According to r²SCAN+rVV10, ordered Mg0.5Cd0.5Te0.75Se0.25 (P-4m2) has an incompressibility of 43 GPa.
At the r2SCAN level, interstitial N (N_i) in MnP-type palladium monogermanide (Pnma) shows a binding energy for single-N insertion of -2.33 eV, a volume change on inserting one N atom of 11.0 Å³ and a change in the cell's net magnetic moment due to a single nitrogen interstitial of 0.00 μB.
At the RPBE level, Y2Cu3Si (Pmm2) shows an oxygen adsorption energy calculated with the RPBE functional of -2.07 eV.
According to r²SCANh, BaNb2O6 (Pmma) has a formation energy per atom of -3.1 eV atom⁻¹.
According to r²SCAN+rVV10, the Cu2CdSiTeSe3 (001) surface (Cm) has a surface energy per unit area of 0.4 J/m^2.
At the RPBE level, the FeCo6Al5 (112) surface (Cmmm) shows a surface energy per unit area of 2.2 J/m^2.
According to r²SCAN+U, a neutral vacant vanadium site (Va_V) in ScVO3 (Ibca) has a net moment change per monovacancy (ΔM_vac) of -5 μB.
At the r²SCAN+rVV10 level, BaCuScS3 (Cmcm) shows a calculated density of 4.49 g cm⁻³, a decomposition energy (negative if stable) of -72 meV per atom and an E_coh of 5.22 eV atom⁻¹.
At the r2SCAN level, Rb5O2F (Cmcm) shows a calculated density of 3.11 g cm⁻³, a decomposition energy (negative if stable) of 56 meV per atom and an E_coh of 2.74 eV atom⁻¹.
According to r2SCAN, the Tb2Ir2Si (110) surface (C2/c) has a surface energy per unit area of 1.5 J/m^2.
According to r²SCAN+rVV10, RuIn31Sb32 (P-43m) has a shear modulus μ of 22 GPa and a Young's modulus of elasticity of 56 GPa.
According to r2SCAN, Pd9Si2 (Pnma) has a shear modulus μ of 40 GPa and a Young's modulus of elasticity of 112 GPa.
At the r²SCAN+rVV10 level, the ScTi2N2 (105) surface (Immm) shows a surface energy per unit area of 2.1 J/m^2.
According to r2SCAN, a dilute Sr dopant in Hf5ZrN5 (C2/m) has a solution enthalpy ΔH_sol of strontium of 2.17 eV, a ΔH_sol(Sr) at saturation of 2.17 eV and a ΔV per Sr atom of 8.5 Å³.
At the LDA level, Ca2Al7 (R-3m) shows a shear modulus μ of 32 GPa and a Young's modulus of elasticity of 84 GPa.
According to r²SCAN+rVV10, InGa2As3 (Cc) has a net spin moment of 0.0 μ_B/atom.
According to r²SCAN+U, CaMnSnO4 (Pnma) has a maximum local magnetic moment of 4.18 μB, a magnetic polarization J of 0.00 T and an energy of the lowest non-ferromagnetic order relative to the ferromagnetic state of -25 meV per magnetic atom.
At the r2SCAN level, the (102) surface of AgBiS (Pnma) shows a surface energy per unit area of 0.3 J/m^2.
According to r2SCAN, zircon-type neodymium vanadate (remark: 4f levels left out) has a computed energy band gap of 3.4 eV. Measurements on it find a band gap of 3.72 eV (optical absorption).
At the r²SCANh level, LuBi7Ge6O24 (R3) shows a net spin moment of 0.0 μ_B/atom.
According to r²SCAN+rVV10, the InRe4C14O14I3 (1-12) surface (P-1) (remark: perhaps lowered by a distortion) has a surface energy per unit area of 0.1 J/m^2.
At the r2SCAN level, the CaGa2As2 (10-14) surface (R-3m) shows a surface energy per unit area of 0.5 J/m^2.
According to r2SCAN, interstitial H (H_i) in La2ZnO4 (Pnma) has a binding energy for single-H insertion of -0.87 eV, a volume change on inserting one H atom of 1.1 Å³ and a change in the cell's net magnetic moment due to a single hydrogen interstitial of 1 μB.
At the r²SCAN+rVV10, against HSE06's band edges level, interstitial Si in Bi2OS2 (P4/nmm) shows a distance of the deepest charge transition level from the closer band edge of 0.18 eV.
At the r2SCAN level, Pd3Sb2S2 (C2/m) shows a calculated density of 7.31 g cm⁻³, a decomposition energy (negative if stable) of 92 meV per atom, an E_coh of 3.69 eV atom⁻¹ and a DOS at the Fermi level of 0.29 per eV per atom.
According to r2SCAN, SrAu5 (P6/mmm) has a shear modulus μ of 26 GPa and a Young's modulus of elasticity of 71 GPa.
According to r²SCAN+U (on a learned potential's structures, which DFT didn't relax again where its forces were small, with any size correction from that potential's own relaxations), Ba2GdMoO6 (C2/m) (remark: here with no correction for the supercell's size) has an E_m (O vacancy, 3D) of 1.01 eV.
According to RPBE, As3Te4 (R-3m) (remark: on (0001)) has a double-layer capacitance (RPBE) of 14.3 μF/cm² and a potential of zero charge (RPBE) of -0.53 V.
At the r²SCAN+rVV10 level, MgNi3 (Pm-3m) shows a maximum local magnetic moment of 0.54 μB, a magnetic polarization J of 0.36 T, a magnitude of the spin polarisation P at the Fermi energy of 68 % and an energy of the lowest non-ferromagnetic order relative to the ferromagnetic state of 53 meV per magnetic atom.
At the HSE06 level, germanium-III shows a computed energy band gap of 0.9 eV.
According to r2SCAN, strontium tungstate (P4/nbm) (spin polarisation off) has a formation energy per atom of -2.8 eV atom⁻¹. Measurements on SrWO4 (tetragonal, I41/a) find a formation enthalpy of -1639.7 kJ/mol (298 K).
According to r2SCAN, Ti8C7N (Fm-3m) has a shear modulus μ of 206 GPa and a Young's modulus of elasticity of 492 GPa.